Within DFT (PBEsol), BaAl3Sn [I4mm] is found to have an atomic volume of 25 A^3/atom.
Within r2SCAN with the coupling to phonons, intermetallic Li7Tl [Fm-3m, No. 225] is found to have a Sommerfeld constant γ from r2SCAN of 11.16 mJ/(mol K²).
niobium telluride (NbTe2) [Fd-3m, No. 227] was studied in r2SCAN+rVV10, from the optical spectrum, where its plasma frequency of the conduction electrons equals 3.00 eV.
CuAc3GeO7 [P6_3, No. 173] was studied in DFT (r2SCAN), where its density ρ equals 8.38 g/cm³, its ΔE vs. competing phases equals 36 meV/atom and its energy of cohesion equals 6.05 eV/atom.
cesium vanadium tungsten oxide (CsVWO6) [Cm, No. 8] was studied in DFT (r2SCAN), where its ε(0) equals 11.
Within DFT (r2SCAN), Y2SbS [R-3m] is found to have a solar-weighted absorptance of a planar surface of 59 %, a −ε_1/ε_2 at 633 nm of 0.00, a 633 nm reflectivity of 29 %, a T_vis (daylight, 10 nm thick film) of 53 %, a reflectance difference between polarizations at 633 nm of 3 points and an ω_p,mid/ω_p,max (principal values) of 1.
In the lab, MgSc2S4 (Fd-3m) shows a band gap of 3.0 eV (powder, 300 K, optical). magnesium scandium sulfide (MgSc2S4) [C2/m, No. 12] was studied in r2SCAN+rVV10, where its theoretical minimum direct energy gap equals 1.91 eV.
Experiment gives Rb2TeCl6 (Fm-3m) a highest zone-centre phonon of 300 cm⁻¹ (powder, Raman). Within PBEsol, harmonic, K2PtCl6-type Rb2TeCl6 (element: Rb) is found to have a lowest zone-centre optic phonon frequency in PBEsol (negative values denote imaginary modes) of -19 cm⁻¹, a highest Γ-point phonon frequency without LO-TO splitting (PBEsol) of 286 cm⁻¹, a PBEsol-calculated frequency of the lowest-lying cell-doubling phonon (negative for an unstable mode) of -15 cm⁻¹, a most negative imaginary-mode wavenumber calculated with the PBEsol functional (0 if none) of -19 cm⁻¹ and an ω_max (PBEsol phonons) of 301 cm⁻¹.
potassium thallium chloride (KTlCl4) [I4_1/a, No. 88] was studied in r2SCAN+rVV10, where its density ρ equals 3.62 g/cm³, its ΔE vs. competing phases equals -4 meV/atom and its energy of cohesion equals 2.84 eV/atom.
lithium fluoride (Li7F) [R-3m, No. 166] was studied in r2SCAN+rVV10, where its theoretical energy band gap equals 0.0 eV.
2H-NiSrO3 was studied in DFT (r2SCAN), where its magnetization M equals 0.0 Bohr magnetons per atom.
Within DFT (r2SCAN), YbGa3 [Pm-3m] is found to have an E_form of -0.5 eV/atom.